Q: What does GGA-PBEsol give for monoclinic LiCdInSe₃(010) surface (Cm, no. 8) (10.5 Å film)?
A: The calculated smallest direct gap is 1.615 eV.

Task: estimate the OFR2 result for Ir substituting for Si in Co3Si (P63/mmc) (1 in 6).
Answer: density of states within about 0.4 eV of the Fermi energy 1.325 states/eV per atom

Task: estimate the r2SCAN+rVV10 result for an As substitutional on Ge (site 2 of 2) in orthorhombic ordered Sn₀.₁₂₅Ge₀.₂₅Si₀.₆₂₅ (Pmm2, no. 25) (1 in 8) (remark: doubtful).
Answer: ΔE_sub 0.50 eV

Task: estimate the BEEF-vdW result for the (100) surface of ScCo4Sb2 (P42/mnm) (7.3 Å film).
Answer: density of states within about 0.2 eV of the Fermi energy 1.062 states/eV per atom, spin polarisation near the Fermi level -68.49 % and maximum local spin moment 1.750 Bohr magnetons

Task: estimate the HISS result for tetragonal CoPd₃Ni₄(100) surface (I4/mmm, no. 139) (3.7 Å film) (remark: doubtful: it includes the strain energy of another functional's geometry).
Answer: surface energy 1.38 J/m^2

Task: estimate the PET-OMat-S+D3(BJ) (machine-learned potential) result for orthorhombic MgVO₃(010) surface (Cmcm, no. 63) (10.1 Å film).
Answer: surface energy 0.99 J/m^2

Q: What does HSE give for a neutral vacant Pd site in orthorhombic BaPd₂Al₅ (Immm, no. 71) (32-atom cell, from the pure elements) (remark: doubtful: it includes the strain energy of another functional's geometry)?
A: The formation enthalpy is 3.06 eV.

Q: What does HSE give for Cd4SSe3 (P3m1)?
A: The calculated largest E_g near the Fermi energy is 1.614 eV and the calculated E_LUMO − E_HOMO is 1.614 eV.

Q: What does MACE-MPA-0 (machine-learned potential) give for orthorhombic Co₃B (Pnma, no. 62)?
A: The average volume per atom is 9.3 A^3/atom.
Experimentally, it has a volume of 9.54 Å³/atom (diffraction).

Task: estimate the rev-vdW-DF2 result for a neutral Se vacancy in 2H-NbSe2 (P63/mmc) (24-atom cell).
Answer: density of states within about 0.4 eV of the Fermi energy 0.585 states/eV per atom

Task: estimate the BEEF-vdW result for a Mn substitutional on Sc (next to 4 Ni, 1 Pd and 3 Zn) in rhombohedral Sc₄PdNi₂Zn (R3̄m, no. 166) (1 in 16).
Answer: density of states within about 0.4 eV of the Fermi energy 0.778 states/eV per atom, spin polarisation near the Fermi level -2.40 %, cell spin magnetic moment 3.884 Bohr magnetons and maximum local spin moment 3.762 Bohr magnetons

Q: What does optB88-vdW give for a P substitutional on C in monoclinic TlBC₄N₄ (C2/c, no. 15) (1 in 16) (remark: doubtful)?
A: The calculated largest E_g near the Fermi energy is 1.259 eV.

Q: What does r2SCAN+D3(BJ) give for monoclinic TeS (C2, no. 5)?
A: The modulus of rigidity (Hill average) is 9.99 GPa, the Young's modulus (Voigt–Reuss–Hill average) is 25.60 GPa and the Poisson's ratio ν_H in the Hill approximation is 0.282.

Task: estimate the GGA-PBEsol result for a neutral vacant Fr site in rhombohedral FrRb₂Ag₃Sb₂ (R3̄m, no. 166) (32-atom cell).
Answer: maximum local spin moment 0.050 Bohr magnetons

Task: estimate the HSE result for a neutral vacant Si site (site 2 of 4) in orthorhombic ZrMoSi₄C₆ (Pmm2, no. 25) (48-atom cell).
Answer: density of states within about 0.4 eV of the Fermi energy 0.178 states/eV per atom

Q: What does HSE give for a neutral Ne interstitial defect in orthorhombic Ag₂ZnSnS₂Te₂ (Fmm2, no. 42) (32-atom cell, from the pure elements) (remark: doubtful: it includes the strain energy of another functional's geometry)?
A: The formation enthalpy is 1.02 eV.

Task: estimate the LDA result for a neutral H interstitial in Mn (Cmcm) (24-atom cell).
Answer: density of states within about 0.4 eV of the Fermi energy 1.244 states/eV per atom

Task: estimate the r²SCAN result for cubic PtAg₃(311) surface (Pm3̄m, no. 221) (3.6 Å film).
Answer: nearest-neighbor distance averaged over all atoms 2.724 Å, film thickness t from the outermost nuclear positions 2.625 Å and shortest interatomic distance d_min 2.703 Å

Q: What does HSE give for a S substitutional on P (site 4 of 4) in triclinic Ge₄RuP₄ (P1, no. 1) (1 in 16)?
A: The calculated largest E_g near the Fermi energy is 1.752 eV and the calculated E_LUMO − E_HOMO is 0.000 eV.

Q: What does WC give for tetragonal RhSn₄(001) surface (I4₁/acd, no. 142) (5.8 Å film) (remark: doubtful: it includes the strain energy of another functional's geometry)?
A: The surface energy is 0.61 J/m^2.

Q: What does LDA give for orthorhombic ordered Cd₀.₂Hg₀.₈S₀.₄Se₀.₆(100) surface (Imm2, no. 44) (6.4 Å film)?
A: The electron affinity is 4.74 eV.

Q: What does SCAN give for a sheet of triclinic Sb₂S₃ (P1̄, no. 2) (1 layer)?
A: The VBM depth below vacuum is 5.75 eV.

Q: What does GAM give for rhombohedral Cu₂NiAu₃Ag₃In₆ (R3, no. 146) (remark: doubtful: it includes the strain energy of another functional's geometry)?
A: The excess enthalpy over a mechanical mixture of P3m1 NiAuAgIn₂ and P3m1 CuAuAgIn₂ is -3.611 meV per atom.

Task: estimate the AM05 result for a neutral B interstitial defect in monoclinic ordered Hf₀.₅Ti₀.₅MoN (Pm, no. 6) (24-atom cell).
Answer: density of states within about 0.4 eV of the Fermi energy 0.476 states/eV per atom